## ZrNb4C2N3 in R3m, -1.6% biaxial strain in the (0001) plane
PBEsol results
D(E) averaged from about 0.2 eV below to about 0.2 eV above EF: 0.380 states/eV per atom
E_strain: 8.913 meV atom⁻¹
average in-plane stress (tensile positive): -8.110 GPa

## cubic SrTiO3 in Pm-3m, +1.5% uniaxial strain along [111]
SevenNet-l3i5 (machine-learned potential) results
E_strain: 2.085 meV atom⁻¹
uniaxial stress (+ tensile, − compressive): 3.624 GPa

## CuZnO2 in P-4m2
SevenNet-l3i5 (machine-learned potential) results
remark: without LO-TO splitting
highest phonon wavenumber at q = 0 (without LO–TO splitting): 439 cm-1

## CoRh in P-6m2
PBEsol results
D(E) averaged from about 0.2 eV below to about 0.2 eV above EF: 1.227 states/eV per atom
average band velocity magnitude at EF: 3.352 10⁵ m/s
spin polarisation of the electronic states near the Fermi level: -2.92 %
maximum site-projected spin moment: 1.841 Bohr magnetons

## ordered Ga0.75Al0.25As in Cm, under biaxial strain of -1% in the (001) plane
PBE results
theoretical band-gap energy: 0.84 eV
measured: Ga0.75Al0.25As (alloy, F-43m): band gap 1.81 eV (film, 300 K, direct, reflectivity)

## ordered Sn0.5Ge0.5 in R-3m
PET-OMAD-S (machine-learned potential) results
V/N: 28.8 Å³/atom

## PbO, sheet, +1% biaxial strain in its plane
HSE06 results
conduction band minimum below the vacuum level: 1.80 eV

## ordered Hf0.5Ti0.5O2 in P-4m2
r²SCAN results
remark: doubtful: it includes the strain energy of another functional's geometry
ΔHf: -3.42 eV per atom
measured: HfTiO4 (orthorhombic alpha-PbO2 type, disordered, Pbcn): formation enthalpy -2034 kJ/mol (powder, 298 K, oxide-melt solution calorimetry with tabulated oxide enthalpies)

## ordered Ta0.5Nb0.5N in Pm
PET-OMat-S (machine-learned potential) results
V/N: 11.7 Å³/atom

## SnSi5 in P3m1
PET-MAD-S 1.6 (machine-learned potential) results
minimum optical phonon frequency ω_min at the Γ point (imaginary modes negative): 68.52 cm-1

## ordered Sc0.25Al0.75N in Pm
PET-OMat-S (machine-learned potential) results
ΔHf: -1.46 eV per atom

## TaP in Fm-3m
RPBE results
D(E) averaged from about 0.2 eV below to about 0.2 eV above EF: 0.699 states/eV per atom

## MnFe2Ni9 in P4/mmm
PET-OMat-S (machine-learned potential) results
shear modulus (VRH average): 93.89 GPa
Young's modulus (Voigt–Reuss–Hill average): 237.4 GPa
single-crystal elastic constant C11: 241.7 GPa
single-crystal elastic constant C12: 129.6 GPa
single-crystal elastic constant C13: 131.4 GPa
single-crystal elastic constant C33: 241.8 GPa

## SnGe3SeTe3 in Cm
PBE results
lattice parameter a: 14.20 angstrom
b-axis length: 4.231 angstrom
c: 7.656 angstrom
ρ: 5.892 g cm⁻³
average nearest-neighbor distance: 2.819 angstrom
lattice angle β of the conventional cell: 102.0 deg

## ordered Ge0.9Si0.1 in R3m, -2% strain applied along the [11-20] axis
MACE-MPA-0 (machine-learned potential) results
V/N: 22.8 Å³/atom

## ordered Si0.5Ge0.25Sn0.25 in P3m1, under biaxial strain of -1.5% in the (0001) plane
rVV10 results
V/N: 24.4 Å³/atom